| formula | symmetry | case | theory | remark | result | observed |
|---|---|---|---|---|---|---|
| Sr4ZnCdGe4O2S12 | P-4 | - | HSE06 hybrid DFT | - | lattice constant a 9.575 Å; lattice constant c 6.239 Å; density 3.587 g/cm³; mean distance to the nearest neighbour 2.236 Å | - |
| beta-NiAs2 | - | +2.25% biaxial strain in the (001) plane | r2SCAN meta-GGA | - | lattice constant a 4.862 Å; lattice constant b 5.900 Å; lattice constant c 3.477 Å; density 6.944 g/cm³; mean distance to the nearest neighbour 2.388 Å; shortest distance from Ni to its first shell of neighbours 2.388 Å | NiAs2 (Pnnm): a = 4.758, b = 5.795, c = 3.544 Å (diffraction, on the paper's own axes); unstrained NiAs2 (rammelsbergite, Pnnm): density 6.97 g/cm³ |
| Zn2PbSrO2S2 | P3m1 | -2.4% uniaxial strain along [11-20] | r2SCAN+rVV10 | - | lattice constant a 3.856 Å; lattice constant c 11.95 Å; density 5.721 g/cm³; mean distance to the nearest neighbour 2.141 Å; shortest distance from O to its first shell of neighbours 1.903 Å; longest distance from O to its first shell of neighbours 1.920 Å | - |
| Ni6FeW | P4/mmm | at 2.5 GPa | GGA-PBEsol | - | lattice constant a 3.538 Å; lattice constant c 7.029 Å; density 11.17 g/cm³; mean distance to the nearest neighbour 2.483 Å; shortest distance from Ni to its first shell of neighbours 2.477 Å; longest distance from Ni to its first shell of neighbours 2.510 Å | - |
| InCu2Y2 | P4/mbm | - | GGA-PBEsol | - | lattice constant a 7.388 Å; lattice constant c 3.739 Å; density 6.830 g/cm³; mean distance to the nearest neighbour 2.736 Å | - |
| Sn2MoS2Se4 | P3m1 | at 3 GPa | r2SCAN+rVV10 | - | lattice constant a 3.600 Å; lattice constant c 17.39 Å; density 6.069 g/cm³; mean distance to the nearest neighbour 2.582 Å | - |
| CdLi4N2 | C2/m | -1.2% biaxial strain in the (0001) plane | r2SCAN meta-GGA | - | lattice constant a 6.152 Å; lattice constant b 3.551 Å; lattice constant c 7.169 Å; density 3.721 g/cm³; mean distance to the nearest neighbour 2.043 Å; shortest distance from Li to its first shell of neighbours 2.024 Å | - |
| SnGa4Sb2Te | Fmm2 | +0.8% biaxial strain in the (001) plane | r2SCAN meta-GGA | - | lattice constant a 8.796 Å; lattice constant b 26.33 Å; lattice constant c 12.31 Å; density 5.375 g/cm³; mean distance to the nearest neighbour 2.650 Å; shortest distance from Sn to its first shell of neighbours 2.608 Å | - |
| Hf2GaRbO6 | P4/mmm | at 10 GPa | r2SCAN meta-GGA | - | lattice constant a 5.857 Å; lattice constant c 3.974 Å; density 7.408 g/cm³; mean distance to the nearest neighbour 2.035 Å; shortest distance from Ga to its first shell of neighbours 1.895 Å; longest distance from Ga to its first shell of neighbours 1.895 Å | - |
| Pb5SnSe6 | P-3m1 | - | HSE06 hybrid DFT | - | lattice constant a 4.344 Å; lattice constant c 21.29 Å; density 7.772 g/cm³; mean distance to the nearest neighbour 3.066 Å; shortest distance from Sn to its first shell of neighbours 3.026 Å; longest distance from Sn to its first shell of neighbours 3.026 Å | - |
| BiAgCs2Br6 | Fm-3m | at 1.5 GPa | GGA-PBEsol | - | lattice constant a 11.01 Å; density 5.290 g/cm³; mean distance to the nearest neighbour 2.947 Å; shortest distance from Cs to its first shell of neighbours 3.892 Å; longest distance from Cs to its first shell of neighbours 3.892 Å; change in volume -4.760 % | BiAgCs2Br6 (double perovskite, Fm-3m) at ambient pressure: a = 11.271 Å |
| Cu3AsSe4 | Fmm2 | - | r2SCAN meta-GGA | - | lattice constant a 7.869 Å; lattice constant b 7.870 Å; lattice constant c 11.07 Å; density 5.636 g/cm³; mean distance to the nearest neighbour 2.393 Å | Cu3AsSe4 (I-42m): density 5.61 g/cm³ |
| BiLaO4 | C2/c | +1% uniaxial strain along [010] | HSE06 hybrid DFT | - | lattice constant a 7.423 Å; lattice constant b 11.70 Å; lattice constant c 5.299 Å; density 7.709 g/cm³; mean distance to the nearest neighbour 2.098 Å; shortest distance from Bi to its first shell of neighbours 2.018 Å | - |
| In5PAs4 | R-3m | - | r2SCAN meta-GGA | - | lattice constant a 3.978 Å; lattice constant c 49.32 Å; density 6.669 g/cm³; mean distance to the nearest neighbour 2.809 Å | - |
| HgAg2SiSeTe3 | Cm | - | GGA-PBEsol | - | lattice constant a 8.758 Å; lattice constant b 8.760 Å; lattice constant c 7.427 Å; density 6.473 g/cm³; mean distance to the nearest neighbour 2.526 Å; β of the conventional cell 125.3 ° | - |
| Rh3Zr2Hf | Immm | -1% biaxial strain in the (001) plane | r2SCAN meta-GGA | - | lattice constant a 3.220 Å; lattice constant b 4.329 Å; lattice constant c 15.21 Å; density 10.49 g/cm³; mean distance to the nearest neighbour 2.715 Å; shortest distance from Hf to its first shell of neighbours 2.697 Å | - |
| C6Br4O6Ru2 | C2/m | - | HSE06+D3 | - | lattice constant a 10.80 Å; lattice constant b 7.495 Å; lattice constant c 9.443 Å; density 3.133 g/cm³; mean distance to the nearest neighbour 1.536 Å; β of the conventional cell 106.9 ° | - |
| AlRu9 | P-6m2 | -1.5% biaxial strain in the (11-20) plane | r2SCAN meta-GGA | - | lattice constant a 2.701 Å; lattice constant c 20.82 Å; density 11.68 g/cm³; mean distance to the nearest neighbour 2.596 Å; shortest distance from Al to its first shell of neighbours 2.574 Å; longest distance from Al to its first shell of neighbours 2.753 Å | - |
| AgPt5P | P4/mmm | - | r2SCAN meta-GGA | - | lattice constant a 3.921 Å; lattice constant c 7.074 Å; density 17.01 g/cm³; mean distance to the nearest neighbour 2.526 Å | - |
| AlCu3Nb | Cmcm | -1.5% uniaxial strain along [001] | r2SCAN meta-GGA | - | lattice constant a 4.126 Å; lattice constant b 15.87 Å; lattice constant c 4.097 Å; density 7.686 g/cm³; mean distance to the nearest neighbour 2.557 Å; shortest distance from Nb to its first shell of neighbours 2.626 Å | - |
| Nb4Ta3Mo2 | P-3m1 | at 4 GPa | r2SCAN meta-GGA | - | lattice constant a 4.613 Å; lattice constant c 8.326 Å; density 11.97 g/cm³; mean distance to the nearest neighbour 2.749 Å; shortest distance from Nb to its first shell of neighbours 2.755 Å; longest distance from Nb to its first shell of neighbours 2.841 Å | - |
| SnAu4Ca | F-43m | - | r2SCAN meta-GGA | - | lattice constant a 7.917 Å; density 12.67 g/cm³; mean distance to the nearest neighbour 2.959 Å | - |
| Fe5Mn2Ti | I4/mmm | at 5 GPa | GGA-PBEsol | doubtful | lattice constant a 3.448 Å; lattice constant c 14.35 Å; density 8.508 g/cm³; mean distance to the nearest neighbour 2.388 Å; shortest distance from Ti to its first shell of neighbours 2.438 Å; longest distance from Ti to its first shell of neighbours 2.576 Å | - |
| AlCu6Ti5 | Immm | -0.8% biaxial strain in the (010) plane | r2SCAN meta-GGA | - | lattice constant a 4.165 Å; lattice constant b 6.503 Å; lattice constant c 12.37 Å; density 6.419 g/cm³; mean distance to the nearest neighbour 2.561 Å; shortest distance from Ti to its first shell of neighbours 2.566 Å | - |